Simulation summary

* cubic BZO: DFT-PBEsol average volume per atom 14.6 A^3/atom [measured: volume = 14.73 Å³/atom (diffraction)]
* CeMg2Si2-type BaPd2As2: PET-OMat-S (machine-learned potential) (remark: doubtful: it relaxed to a cell whose proportions differ from the given one's by over 8%) average volume per atom 22.8 A^3/atom
* Li2MnO3 in C2/m: DFT (LDA) (remark: not the ground state; doubtful: it relaxed to a cell whose proportions differ from the given one's by over 8%) net spin moment 0.33 μB/atom
* GaAl2N3 in Cmc2_1, biaxially strained by -2.4% in the (001) plane: HSE06@PBE calculated band gap 4.86 eV [measured: GaAl2N3 (alloy, P63mc): band gap = 4.87 eV (film, optical transmittance and reflectance)]
* cubic SRO in Pm-3m, at a pressure of 7.5 GPa: DFT-PBEsol average volume per atom 11.5 A^3/atom [measured: SrRuO3 (Pnma) at ambient pressure: volume = 12.08 Å³/atom (diffraction)]
* rhombohedral germanium monotelluride: DFT (LDA) calculated minimum direct band gap 0.452 eV
* TaTiSi2 in Cmmm, ε_biax = +1.6% in the (010) plane, all other strains zero: DFT (LDA) density of electronic states g(E) within roughly 0.2 eV on either side of the Fermi level 0.535 states/eV per atom, strain energy Es 10.64 meV/atom, mean biaxial stress (tension positive) 7.041 GPa
* SbAl2BN4 in Cm, at 5 GPa: DFT-PBEsol density of electronic states g(E) within roughly 0.2 eV on either side of the Fermi level 0.114 states/eV per atom
* GeSi3O8 in C2, -1.6% biaxial strain in the (100) plane: DFT-PBEsol average volume per atom 14.3 A^3/atom
* ScAlN2 in P-3m1, +0.75% biaxial strain in the (0001) plane: PET-OMAD-S (machine-learned potential) softest optical mode frequency at q = 0 (negative if unstable) 120.5 cm-1
* Zn2SSe in P3m1, -3% biaxial strain in the (0001) plane: DFT-PBEsol hole eff. mass (directional harmonic avg.) 0.354 m₀, strain energy Es 18.02 meV/atom, mean biaxial stress (tension positive) -4.633 GPa
* HfMoN2 in P-3m1, biaxially strained by -1% in the (0001) plane: DFT (LDA) (remark: doubtful) density of electronic states g(E) within roughly 0.2 eV on either side of the Fermi level 0.242 states/eV per atom
* Ag2MgGeS4 in I-4: DFT-PBEsol density 4.194 g cm⁻³, average nearest-neighbor distance 2.334 Å, a-axis lattice constant 5.653 Å, length of lattice vector c 10.93 Å, average distance from the Mg site to its 4 nearest neighbors 2.443 Å
* ErHfC4 in Pmmm, biaxially strained by +1.5% in the (010) plane: DFT-PBEsol distance from Hf to its farthest first-shell neighbor 2.394 Å, strain perpendicular to the (010) plane -0.838 %
* VGeSi in F222, ε_biax = +2.4% in the (010) plane, all other strains zero: DFT (LDA) density of electronic states g(E) within roughly 0.2 eV on either side of the Fermi level 0.675 states/eV per atom, strain energy Es 21.39 meV/atom, mean biaxial stress (tension positive) 10.08 GPa
* ordered VSe1.5Te0.5 in P3m1: MACE-MPA-0 (machine-learned potential) (remark: doubtful: it includes the strain energy of another functional's geometry) E_form -0.57 eV per atom
* hexagonal CdH2O2, +4.5% axial strain in the [11-20] direction: rev-vdW-DF2 hole eff. mass (directional harmonic avg.) 1.189 m₀, strain energy Es 4.617 meV/atom, axial stress under uniaxial loading (tensile positive) 3.433 GPa
* NaTaSeS in P-6m2: PET-OMAD-S+D3(BJ) (machine-learned potential) average volume per atom 17.7 A^3/atom
* ordered Ge0.5Si2.5N4 in Pm, +1.5% axial strain in the [010] direction: DFT-PBE distance from Si to its farthest first-shell neighbor 1.779 Å, average transverse strain -0.273 %
* 2H-tungsten diselenide in P6_3/mmc, ε_biax = -3.6% in the (0001) plane, all other strains zero: optB88-vdW softest optical mode frequency at q = 0 (negative if unstable) 24.16 cm-1
* HfGe2Si3N8 in Pm, biaxially strained by +0.8% in the (100) plane: DFT (r2SCAN) electron effective mass 0.41 m₀
* cadmium metastannate in C2/m, ε_biax = -3% in the (001) plane, all other strains zero: HSE06@PBE calculated band gap 2.27 eV [measured: unstrained CdSnO3 (Pnma): band gap = 3.0 eV (powder)]
* Zr2S2SeTe, 2D form, +1.5% in-plane biaxial strain: BLYP calculated minimum direct band gap 0.308 eV
* Mg3SiTe in Pmmm: MACE-MPA-0 (machine-learned potential) GH 13.82 GPa, E_VRH 37.04 GPa